Calculations on Ni₂Ti₃Zn₃ (P6̄2m) with PBEsol yield an average volume per atom of 14.0 Å³ per atom. With PBEsol, we obtain for NNbTa (P4/nmm) a N(E) within ~0.2 eV of EF of 0.567 states/eV per atom, a polycrystalline shear modulus in the Voigt-Reuss-Hill approximation of 121.7 GPa, a VRH Young's modulus of 318.0 GPa, an elastic tensor component C11 of 464.2 GPa, an elastic tensor component C12 of 182.3 GPa and an elastic tensor component C13 of 187.6 GPa. With revM06, we obtain for CdTe₄Zn₃ (R3m) a computed band-gap energy of 3.32 eV. Calculations on Au₂Pd₃Ti (Cmmm) with HSE12 yield an average volume per atom of 15.6 Å³ per atom. Calculations on Hf₂MoPd (Fm3̄m) with PBEsol (remark: without LO-TO splitting) yield a top zone-centre optical mode of 193 cm⁻¹. With PET-OMat-S (machine-learned potential), we obtain for Zr2TiRh (P4/mmm) a polycrystalline shear modulus in the Voigt-Reuss-Hill approximation of 40.67 GPa, a VRH Young's modulus of 109.7 GPa, an elastic tensor component C11 of 169.9 GPa, an elastic tensor component C12 of 112.2 GPa, an elastic tensor component C13 of 92.69 GPa and an elastic tensor component C33 of 156.6 GPa. Calculations on Co₆Cr₃Ga₂In (Immm) with r2SCAN yield an enthalpy of formation of 0.04 eV atom⁻¹. With r2SCAN, we obtain for BaBiIO₂ (I4mm) (+4.5% [100]/[001] shear strain) a strain-induced change in total energy of 2.143 meV atom⁻¹ and a shear stress component of 0.615 GPa. With MS1, we obtain for Fr2NbOF5 (I4mm) (remark: doubtful) a hole effective mass (harmonic mean over directions) of 3.449 m_0. With DD-r²SCANH, we obtain for La₂Rb₂SSe₃ (P3m1) (in the Cs₂La₂SSe₃ lattice) a computed minimum vertical band gap of 4.229 eV. Calculations on CaO2 (Pa-3) with HSE06+BSE yield a lowest direct exciton binding energy of 2.729 eV, an EX (lowest bright state) of 2.885 eV and a n at 589 nm including e–h interaction of 1.811. Measurements on CaO2 (tetragonal, I4/mmm) find a refractive index of 1.895 (at 589 nm). With PET-MAD-S 1.6 (machine-learned potential), we obtain for Cu₂InMg₃ (P4/mmm) (-0.75% biaxial strain parallel to (001)) a strain-induced change in total energy of 0.388 meV atom⁻¹ and a mean biaxial stress (tension positive) of -0.478 GPa. With SevenNet-0 (machine-learned potential), we obtain for CaLa₂Li₃ (P4/mmm) (remark: without LO-TO splitting) a top zone-centre optical mode of 261 cm⁻¹. With r²SCAN+rVV10, we obtain for CaLa₂OSn (P4/mmm) an enthalpy of formation of -1.70 eV atom⁻¹. With r2SCAN, we obtain for CHf₂Sn MAX phase (+6.75% [11̄00]/[0001] shear strain) (remark: without LO-TO splitting) a top zone-centre optical mode of 607 cm⁻¹. With r²SCAN+D4, we obtain for Cd5ZnSeS3Te2 (Cm) a computed minimum vertical band gap of 0.936 eV. Calculations on Cu2Sb-type AlGeMn (ε_[001] = +2%, uniaxial) with vdW-DF-cx yield a N(E) within ~0.2 eV of EF of 0.419 states/eV per atom, an electron spin polarization in an energy window around EF of 9.65 % and a maximum local spin moment of 2.241 μ_B. Experimentally, unstrained AlGeMn (P4/nmm) has an ordered moment of 1.4 μB (powder, for Mn, neutron diffraction). Calculations on Br₄K₂Pd (I4/mmm) with HSE06 yield a maximum zone-centre vibrational frequency of the computational cell of 251.4 cm⁻¹. With PET-MAD-S 1.6 (machine-learned potential), we obtain for Pt₂SrZn₃ (P6/mmm) (+2.25% [112̄0]/[11̄00] shear strain) a strain-induced change in total energy of 1.174 meV atom⁻¹ and a shear stress component of 0.881 GPa. Calculations on Hf3TiPd2 (P4mm) with r²SCAN+rVV10 yield a N(E) within ~0.2 eV of EF of 0.618 states/eV per atom. Calculations on Ag₂CrInO₄ (C2/m) with N12 (remark: not the ground state) yield a magnetic moment of 0.00 Bohr magnetons per atom. With HISS, we obtain for CdMgSe₃Zn (R3m) a computed minimum vertical band gap of 2.530 eV. Calculations on Mo₃N₅Zr₂ (P6̄m2) with optB88-vdW yield a N(E) within ~0.2 eV of EF of 0.429 states/eV per atom. With HISS, we obtain for CuHg2GaS4 (I-4) a hole effective mass (harmonic mean over directions) of 0.356 m_0. With PET-MAD-S 1.6 (machine-learned potential), we obtain for BaInMgPt₂ (I4̄m2) an average volume per atom of 23.4 Å³ per atom. With PBE0-1/3, we obtain for LaLiSTe (R3̄m) a computed band-gap energy of 4.11 eV. Calculations on InScSe₃Zn (Cmcm) (+2% biaxial strain parallel to (010)) with r²SCAN+rVV10 yield a strain-induced change in total energy of 5.261 meV atom⁻¹ and a mean biaxial stress (tension positive) of 1.702 GPa. With LDA, we obtain for Ru₃W (P4/mmm) a N(E) within ~0.2 eV of EF of 0.956 states/eV per atom. With r2SCAN, we obtain for HgRb₂Se (Fm3̄m) an enthalpy of formation of -0.92 eV atom⁻¹. Calculations on IrGaS (Pmn21) with r2SCAN yield an enthalpy of formation of -0.52 eV atom⁻¹. Calculations on Cu₃Se₂Tl (C2/m) with PBEsol yield an enthalpy of formation of -0.17 eV atom⁻¹. With PET-OMat-S+D3(BJ) (machine-learned potential), we obtain for Hg₂InKSe₄ (I222) (remark: without LO-TO splitting) a top zone-centre optical mode of 232 cm⁻¹.